First-principles data

Within r2SCAN+rVV10, a (100)-oriented surface of paramontroseite vanadium(IV) oxide (18.5 Å film) (remark: doubtful: it includes the strain energy of another functional's geometry) is found to have a surface energy of 0.72 J/m2.
Within SG4, the (001) surface of LiPoO2Br [P21/m] (7.2 Å film) is found to have a calculated smallest direct gap of 1.810 eV.
A (100)-oriented surface of SnZrO4 [I-4m2] (7.9 Å film) was studied in r2SCAN meta-GGA, where its surface energy equals 1.11 J/m2.
Within r2SCAN+rVV10, a (001)-oriented surface of InBa4O [I4_1/a] (9.0 Å film) is found to have a work function of 2.11 eV.
Within SevenNet-l3i5 (machine-learned potential), Ta2CrFeRu2 [C2/m] (remark: doubtful: the cell and its end members may not have kept one structure) is found to have an energy of mixing from Ta2CrFe3 and Ta2CrRu3 in the R-3m structure of 2.973 meV/atom.
A substitutional Mn impurity at the Ni site (Mn_Ni) (5-fold site) in IrNi3La2Ge4 [P-4m2] (1 in 12) was studied in r2SCAN meta-GGA (remark: doubtful), where its net spin moment of the cell equals 5.588 μB.
Al5InSb2As4 [Pm] was studied in PET-MAD-S 1.6 (machine-learned potential), where its energy of formation equals -0.42 eV/atom.
A substitutional S impurity at the Te site (S_Te) (4-fold site) in Sc3Te4 [Pbam] (1 in 16) was studied in DFT (PBEsol), where its substitution energy equals -1.01 eV.
A (001)-oriented film of Sn3GaSc2 (about 8 Å thick (on the ordered crystal's own axes), with Al for the outermost Sn) was studied in r2SCAN meta-GGA, where its work function equals 3.57 eV.
Within r2SCAN meta-GGA, fluorite-type platinum dialuminide [Fm-3m] is found to have a volume of 17.2 Å³/atom. Experiment gives it a volume of 17.20 Å³/atom (diffraction).
Within r2SCAN meta-GGA, a (100)-oriented surface of Ni8Co3 [C2/m] (7.5 Å film) is found to have a work function of 4.66 eV.
Within r2SCAN+SOC, a (010)-oriented surface of Ru2BaGe2 [Fddd] (15.7 Å film) is found to have a work function of 3.84 eV.
A substitutional I impurity at the S site (I_S) in AuLaSTe [Pbcm] (1 in 8) was studied in DFT (PBEsol), where its substitution energy equals 1.27 eV.
A neutral C interstitial defect (C_i) in ZnPt6Sb [P4/mmm] (32-atom cell, from the pure elements) was studied in SOGGA (remark: doubtful: it includes the strain energy of another functional's geometry), where its defect formation energy equals 2.23 eV.
Within r2SCAN+D3(BJ), In3AlO6 [Imm2] (remark: doubtful) is found to have a hole mass (harmonic mean over directions) of 3.078 m_e.
Within vdW-DF-cx, a neutral Cu antisite on the Y site (Cu_Y) in CuYSi [P-6m2] (36-atom cell) is found to have a density of states within about 0.4 eV of the Fermi level of 0.587 states/eV per atom.
Within HSE06 hybrid DFT, BaH2Cu3V2O10 [C2/m] (remark: not the ground state) is found to have a calculated gap between filled and empty levels of 3.167 eV and a largest spin moment on one atom of 0.784 μB.
A neutral O interstitial defect (O_i) in Zn3S2Se [I-4m2] (30-atom cell, from the pure elements) was studied in DFT (PBEsol), where its defect formation energy equals 0.11 eV.
A (11-20)-oriented surface of NbTa6 [R-3] (12.3 Å film) was studied in DFT (PBEsol), where its work function equals 4.28 eV.
Within rSCAN, KHS (potassium sulfhydrate) [Pmc2_1] is found to have a calculated smallest direct gap of 3.416 eV.
Y3AgIn5 [P31m] was studied in r2SCAN meta-GGA, where its lattice constant a equals 7.538 Å and its lattice constant c equals 4.513 Å.
Within SevenNet-0 (machine-learned potential), Mg2Pb3BaF12 [Amm2] is found to have an energy of formation of -2.98 eV/atom.
AuAg3Pd4Pt [Imm2] was studied in r2SCAN meta-GGA, where its volume equals 16.0 Å³/atom.
Within DFT (PBEsol), a (010)-oriented surface of Al3ZnSr2 [Cm] (9.4 Å film) is found to have a surface energy of 0.96 J/m2.